Computed values

We ran r2SCAN meta-GGA on ZrB12 (Fm-3m, #225) and found that its D_calc is 3.634 g/cc, its ⟨dNN⟩ is 1.762 Å, its lattice parameter a is 7.392 Å and its mean distance between the zirconium site and the 24 closest atoms is 2.745 Å. Experiment gives it a density of 3.63 g/cm³ (cubic, from X-rays) and a = 7.408 Å.

We ran r2SCAN meta-GGA on Au5Zn3 (P4/mmm, #123) (pressurized to 20 GPa) and found that its D_calc is 16.95 g/cc, its ⟨dNN⟩ is 2.603 Å, its shortest Au–X distance (X in the first shell) is 2.593 Å and its relative volume variation is -10.31 %.

We ran r2SCAN meta-GGA on Ag2PdSn (P3m1, #156) and found that its D_calc is 9.826 g/cc, its ⟨dNN⟩ is 2.778 Å, its lattice parameter a is 3.116 Å, its lattice parameter c is 8.858 Å and its mean distance between the palladium site and the 12 closest atoms is 2.944 Å.

We ran r2SCAN meta-GGA on ScTi2N3 (P-3m1, #164) and found that its D_calc is 5.047 g/cc, its ⟨dNN⟩ is 2.143 Å, its lattice parameter a is 3.051 Å, its lattice parameter c is 7.459 Å and its mean distance between the titanium site and the 6 closest atoms is 2.132 Å.

We ran DFT (PBEsol) on LiBrF6 (R-3m, #166) and found that its D_calc is 2.751 g/cc, its ⟨dNN⟩ is 2.018 Å and its lattice parameter a is 5.312 Å.

When Y6CdIn5 (Cmmm, #65) is calculated with r2SCAN meta-GGA, the D_calc is 6.399 g/cc, the ⟨dNN⟩ is 3.233 Å, the lattice parameter a is 5.320 Å, the lattice parameter b is 15.97 Å, the lattice parameter c is 7.454 Å and the mean distance between the cadmium site and the 8 closest atoms is 3.247 Å.

We ran DFT (PBEsol) on RuAu6Al (P4/mmm, #123) and found that its D_calc is 16.71 g/cc, its ⟨dNN⟩ is 2.797 Å, its lattice parameter a is 4.164 Å, its lattice parameter c is 7.510 Å and its mean distance between the ruthenium site and the 12 closest atoms is 2.858 Å.

We ran r2SCAN meta-GGA on Nb7C2N5 (Immm) (Immm order with 43% unlike pairs) and found that its D_calc is 8.099 g/cc, its ⟨dNN⟩ is 2.190 Å, its lattice parameter a is 3.123 Å, its lattice parameter b is 4.398 Å and its lattice parameter c is 22.23 Å.

We ran r2SCAN meta-GGA on Y2CoWO6 (R-3, #148) (alternating spin-up and spin-down (10-11) planes) (remark: doubtful: the cells may differ in a second way, such as a distortion that only some of them made, so their differences needn't come from the stated change) and found that its D_calc is 7.278 g/cc and its ⟨dNN⟩ is 2.035 Å.

We ran HSE06 hybrid DFT on K2BaCd2Te4 (C2/m, #12) and found that its D_calc is 4.389 g/cc, its ⟨dNN⟩ is 3.084 Å, its lattice parameter a is 18.36 Å, its lattice parameter b is 4.686 Å, its lattice parameter c is 9.316 Å and its interaxial angle β in the conventional cell is 116.2 °.

When Sn3Cl8 (P21/c, #14) is calculated with r2SCAN+rVV10, the D_calc is 3.583 g/cc, the ⟨dNN⟩ is 2.499 Å, the lattice parameter a is 7.003 Å, the lattice parameter b is 6.499 Å, the lattice parameter c is 14.02 Å and the interaxial angle β in the conventional cell is 111.6 °.

When BeHgPbSe4 (Aem2, #39) is calculated with r2SCAN meta-GGA, the D_calc is 6.376 g/cc, the ⟨dNN⟩ is 2.348 Å, the lattice parameter a is 8.418 Å, the lattice parameter b is 8.465 Å and the lattice parameter c is 10.71 Å.

We ran r2SCAN meta-GGA on Sn7C3 (Cm, #8) and found that its D_calc is 5.935 g/cc, its ⟨dNN⟩ is 2.238 Å, its lattice parameter a is 16.33 Å, its lattice parameter b is 3.525 Å, its lattice parameter c is 10.98 Å and its interaxial angle β in the conventional cell is 129.9 °.

We ran r2SCAN+D3(BJ) on WNb2S3Se3 (P3m1, #156) and found that its D_calc is 6.468 g/cc, its ⟨dNN⟩ is 2.495 Å, its lattice parameter a is 3.381 Å, its lattice parameter c is 18.22 Å and its mean distance between the tungsten site and the 6 closest atoms is 2.492 Å.

When AuZnInSe3 (Cc, #9) (ordered, space group P1, 71% unlike pairs) is calculated with DFT (PBEsol), the D_calc is 6.687 g/cc, the ⟨dNN⟩ is 2.479 Å, the lattice parameter a is 7.242 Å, the lattice parameter b is 12.42 Å, the lattice parameter c is 7.207 Å and the interaxial angle β in the conventional cell is 109.8 °.

We ran DFT (PBEsol) on Zr2CdAl (P4/mmm, #123) and found that its D_calc is 6.795 g/cc, its ⟨dNN⟩ is 2.945 Å, its lattice parameter a is 2.997 Å, its lattice parameter c is 8.758 Å and its mean distance between the cadmium site and the 12 closest atoms is 3.113 Å.